We ran PET-MAD-S 1.6 (machine-learned potential) on ZnPo in P63mc and found that its incompressibility is 42 GPa.
We ran PET-OMat-S (machine-learned potential) on LaNiRuSn2 in P4/nmm and found that its incompressibility is 98 GPa.
When RuAl3 in P63/mmc is calculated with SevenNet-l3i5 (machine-learned potential), the incompressibility is 133 GPa.
When Co12PdRu3 in P-6m2 is calculated with MACE-MPA-0 (machine-learned potential), the incompressibility is 199 GPa.
When MoNi5 in P-62m is calculated with SevenNet-l3i5 (machine-learned potential), the incompressibility is 219 GPa.
We ran PET-OMat-S (machine-learned potential) on Sc4Pt3In in R-3m and found that its incompressibility is 112 GPa.
When Sr6SbP5 in P31m is calculated with PET-OMat-S (machine-learned potential), the incompressibility is 41 GPa.
We ran PBEsol on Pb2LaTaO6 in R-3 and found that its incompressibility is 105 GPa.
We ran r2SCAN on V2AuAl in I4/mmm (with the lattice vectors of Ta2AuAl) and found that its incompressibility is 83 GPa.
We ran SevenNet-0 (machine-learned potential) on Fe6CoPt2Mn in P4mm and found that its incompressibility is 149 GPa.
When FeZnZr2O6 in R3 is calculated with PET-OMat-S (machine-learned potential), the incompressibility is 148 GPa.
When Cu2Ga2Sn in P-3m1 is calculated with PBEsol, the incompressibility is 82 GPa.
When Mg2Pt9Ni in P4/mmm is calculated with r2SCAN, the incompressibility is 223 GPa.
When TiWCo5NiAl4 in Pmmm is calculated with MACE-MPA-0 (machine-learned potential), the incompressibility is 199 GPa.
When CO2 in P42/mnm is calculated with HSE06+D3, the incompressibility is 6 GPa. As measured, CO2 (I, Pa-3) has a bulk modulus of 6.1 GPa.
We ran GAM on FrAg2CuS2 in C2/m and found that its incompressibility is 11 GPa.
When BaPt2As in I-42d is calculated with PBEsol, the incompressibility is 75 GPa.
When Cd2SiO4 in I4/mmm is calculated with r2SCAN, the incompressibility is 203 GPa. Measurements on Cd2SiO4 (Fddd) find a bulk modulus of 119.2 GPa (single crystal, 298 K, single-crystal X-ray diffraction in a diamond-anvil cell to 9.51 GPa).
We ran HSE06 on MnRhCoGe in F-43m and found that its incompressibility is 161 GPa.
When CaAg in Pm-3m is calculated with r2SCAN, the incompressibility is 40 GPa.
We ran SevenNet-l3i5+D3(BJ) (machine-learned potential) on ordered Al0.5Ga0.5Te in Cm and found that its incompressibility is 27 GPa.
We ran PBEsol on Mo4N3 in C2/m and found that its incompressibility is 346 GPa.
We ran PBEsol on Hf4GaS8 in F-43m and found that its incompressibility is 51 GPa.
We ran PET-MAD-S 1.6 (machine-learned potential) on MoAsP in P2/c and found that its incompressibility is 136 GPa.